Calculated properties

r2SCAN gives the (11-20) face of CoPt2Cu2 (R3m, No. 160) (5.3 Å thin film) a surface energy per unit area of 1.95 J m⁻². rVV10 predicts that a neutral V_Te center (site 2 of 8) in W2TiMoTe8 (P3m1, No. 156) (36 atoms/cell) has an electronic density of states near the Fermi level (within about 0.4 eV) of 0.430 states/eV per atom. PBEsol predicts that a neutral Al_Sb center (6-fold site) in In5AlAs3Sb3 (Amm2, No. 38) (24 atoms/cell) has an electronic density of states near the Fermi level (within about 0.4 eV) of 0.407 states/eV per atom. MACE-MPA-0 (machine-learned potential) predicts that the (001) face of Y3Cu2Zn4 (C2/m, No. 12) (7.6 Å thin film) has a surface energy per unit area of 0.93 J m⁻². r2SCAN+D3(BJ)-ATM predicts that Ca2Pd2TeSeO12 (C2, No. 5) has a cell volume per atom of 12.4 Å³/atom. HSE03 predicts that the (110) face of Ba2AuP (Fm-3m, No. 225) (13.8 Å thin film) has a calculated band gap of 0.76 eV. HSEsol gives the (100) face of Sr3AsSb (Pmmn, No. 59) (7.1 Å thin film) a calculated band gap of 0.55 eV. HSEsol predicts that the (100) face of InGaSSe (Pmn21, No. 31) (11.7 Å thin film) has an electron affinity χ of 4.33 eV. PBEsol predicts that the (010) face of MoCS (Cmc21, No. 36) (10.1 Å thin film) has a surface energy per unit area of -0.04 J m⁻². PBEsol gives a neutral C-on-S antisite in Hf8C3N3S2 (P-3m1) (48-atom cell) an electronic density of states near the Fermi level (within about 0.4 eV) of 0.257 states/eV per atom. r2SCAN predicts that a neutral Rh_Zn center in CaRhZn (C2/m, No. 12) (36 atoms/cell) has an electronic density of states near the Fermi level (within about 0.4 eV) of 0.533 states/eV per atom. r2SCAN predicts that a neutral Li-on-Ba antisite (site 1 of 2) in LiBa3Nb2O9 (P-3m1) (45-atom cell, from the pure elements) has an E_form of 5.51 eV. In experiments on bulk HfIrGe (Pnma), the band gap is 0 eV (a metal, no gap). LDA gives the (11-20) face of HfIrGe (P63mc, No. 186) (10.6 Å thin film) a calculated band gap of 0.00 eV. HSE06 predicts that CaPd2PAs (I4mm, No. 107) has an electronic density of states near the Fermi level (within about 0.4 eV) of 0.309 states/eV per atom. r2SCAN gives In6AlSb7 (I-4m2, No. 119) a calculated max. energy gap near EF of 0.265 eV and a calculated E_gap (HOMO-LUMO) of 0.265 eV. r2SCAN+rVV10 predicts that a Cu_Pt center in CaPt2O4 (P42/mmc, No. 131) (1 in every 8 substituted) has a substitutional energy of 0.05 eV.